First-principles data

formula & case & theory & volume [Å³ per atom] & experiment \\
\hline
rocksalt magnesium selenide & - & SCAN & 20.3 & - \\
copper & -0.75% isotropic strain within the (001) plane & DFT-PBE & 11.9 & unstrained Cu (Fm-3m): volume 11.58 Å³/atom (diffraction) \\